First-principles data

MACE-MPA-0+D3(BJ) (machine-learned potential) predicts that the (001) surface of beta-TaNO (P21/c) (7.7 Å film) has a specific surface energy of 1.83 J/m².
PBE gives a neutral Al monovacancy (site 3 of 5) in Al$_5$AsP$_4$ (R3m) (30-atom host supercell) (remark: doubtful: the moment doesn't fit the electron count, so bands are partly filled on this k-mesh) a net spin magnetic moment per cell of 0.856 μB and a highest spin moment of any atom of 0.471 μB.
PBE predicts that a neutral Cl monovacancy in Bi$_2$ClLuO$_4$ (P4/mmm) (32-atom host supercell) has a theoretical max. energy gap near E$_F$ of 1.218 eV and a theoretical E$_{gap}$ (HOMO-LUMO) of 0.000 eV.
PBE+D3(BJ) gives ZrTe5 (Cmcm) a theoretical bandgap energy of 0.00 eV. Measurements on it find a band gap of 0.01 eV (orthorhombic Cmcm, single crystal, 2 K, magneto-optical transmission).
WC gives an In substitutional on Ga (next to 4 Sb) in AlAsGa$_2$Sb$_2$ (P2$_1$) (1 out of 8) (remark: doubtful: it includes the strain energy of another functional's geometry) a ΔE$_{sub}$ of 0.26 eV.
PBE predicts that AlN$_2$Sc (P4/mmm) has a mean atomic volume of 10.2 Å^3/atom.
r2SCAN predicts that the 1H-AlCaSi (11-20) surface (8.4-Å-thick slab) (remark: doubtful: it includes the strain energy of another functional's geometry) has a specific surface energy of 1.10 J/m².
RPBE predicts that Ge3Si3SeN7 (R3) (far pair) (remark: doubtful: it includes the strain energy of another functional's geometry) has an E$_{int}$ of the pair (< 0 for attraction) of 0.101 eV.
PBEsol predicts that a Bi substitutional on Ge in a sheet of GeO$_3$Ti (1 out of 6) has a lattice parameter a of 5.007 Å, a geometric thickness (center to center of the outermost atoms) of 4.250 Å, a mean dopant-site bond length (CN = 3) of 2.085 Å and a relative variation of the area per atom of 0.774 %.
MACE-MPA-0 (machine-learned potential) gives the Al$_2$CuMg (001) surface (Cmcm) (3.6-Å-thick slab) a specific surface energy of 1.26 J/m².
HSE06@PBE gives the rock-salt CaSe (001) surface (Fm-3m) (8.8-Å-thick slab) a theoretical minimum direct band gap of 3.337 eV. In experiments on bulk CaSe (Fm-3m), the smallest direct gap is 4.9 eV.
PBE gives a Mn substitutional on Fe in CoFePd$_2$ (Pmmm) (1 out of 8) a lattice parameter a of 2.695 Å, a cell parameter along the b axis of 3.765 Å, a c-axis length of 5.397 Å, a mean dopant-site bond length (CN = 12) of 2.715 Å and a volumetric strain based on volume per atom of 0.396 %.
PBE gives a neutral O interstitial in alpha′-Ag$_3$In (32-atom host supercell) a density of states within about 0.4 eV of the Fermi energy of 0.292 states/eV per atom.
HSE06@PBE gives the alpha-cristobalite O$_2$Si (100) surface (P4$_3$2$_1$2) (5.0-Å-thick slab) an ionisation energy of 9.93 eV. Experiment gives O2Si (amorphous) an ionisation energy of 9.4 eV.
PET-OMat-S (machine-learned potential) predicts that MoReS$_2$Se$_2$ (P2$_1$/m) (remark: doubtful: it includes the strain energy of another functional's geometry) has a heat of formation of -0.50 eV per atom.
LDA (VWN) gives LiPd (P-6m2) a density of states within about 0.2 eV of the Fermi energy of 0.322 states/eV per atom and an average band velocity magnitude at E$_F$ of 7.508 10⁵ m/s.
PBE+D3(BJ) predicts that a sheet of NbMoSe4 (Pmmn) (1 layer) has an energy of cleavage of 0.61 J/m².
PBE0 gives a F substitutional on O (5-fold site) in H$_2$NaO$_2$Rb (Pm) (with 25% fluorine and +1% equibiaxial strain parallel to (001) in the ordered crystal's frame) a theoretical max. energy gap near E$_F$ of 2.155 eV, a theoretical E$_{gap}$ (HOMO-LUMO) of 0.755 eV, a net spin magnetic moment per cell of 1 μB and a highest spin moment of any atom of 0.049 μB.
PBEsol predicts that CdHgTe$_2$ (P-4m2) has an alloy formation enthalpy from the F-43m parent compounds CdTe and HgTe of 4.620 meV atom⁻¹.
r2SCAN predicts that KNbO3 (Amm2) has a mean atomic volume of 13.0 Å^3/atom. Measurements on it find a volume of 12.94 Å³/atom (diffraction).
PET-MAD-S 1.6 (machine-learned potential) predicts that AsGa$_6$P$_2$Sb$_3$ (P31m) has a mean atomic volume of 24.9 Å^3/atom.
PBE predicts that the CoTi (110) surface (Pm-3m) (8.3-Å-thick slab) (remark: doubtful) has a work function φ of 4.06 eV.
PBEsol gives a neutral Re monovacancy in AlRe$_2$ (I4/mmm) (27-atom supercell, Al-rich conditions) a ΔE$_f$ of 2.75 eV.
r2SCAN gives a slab model of the (110) surface of NiPtZn$_2$ (approximately 9 Å in thickness, {101}-oriented in the parent tetragonal frame, cobalt in place of the outermost nickel) a magnetic moment per atom of 0.24 μ_B/atom.
PBEsol gives the BiO$_4$P (001) surface (Cmcm) (3.6-Å-thick slab) an electron affinity of 3.96 eV.
vdW-DF-cx gives a neutral O interstitial in Sc3AlN4 (Pm-3m) (32-atom cell, from the pure elements) (remark: doubtful: it includes the strain energy of another functional's geometry) a ΔE$_f$ of 1.14 eV.
PBEsol gives CSi$_3$ (P2$_1$/m) a mass density of 2.657 g cm⁻³, a mean NN distance of 2.012 Å, a lattice parameter a of 5.771 Å, a cell parameter along the b axis of 3.519 Å, a c-axis length of 5.926 Å and a lattice angle β of the conventional cell of 90.87 degrees.
mBJ gives Sn substituting for As in InAlAsP (P3m1) (1 in 9) (remark: doubtful) a net spin magnetic moment per cell of 0.992 μB.
PBEsol gives the Au$_2$Ti (001) surface (I4/mmm) (8.5-Å-thick slab) a mean NN distance of 2.774 Å, a separation of the film's two opposite outermost atomic planes of 7.021 Å and a minimum nearest-neighbour distance of 2.766 Å.
PBE predicts that a neutral Nb monovacancy (site 1 of 3) in N$_6$Nb$_5$Ta (Pmm2) (relative to the pure elements, supercell of 24 atoms) has a ΔE$_f$ of 3.68 eV.
PW91 gives Al$_3$As$_5$GaIn (R3m) a theoretical bandgap energy of 0.40 eV.
LDA gives an atomically thin sheet of FeSe (P4/nmm) (layer number N = 1) (remark: doubtful) a work function φ of 4.57 eV. Measurements on FeSe (P4/nmm) find a work function of 5.05 eV (on the (001) face, by laser photoemission, on a cleaved crystal).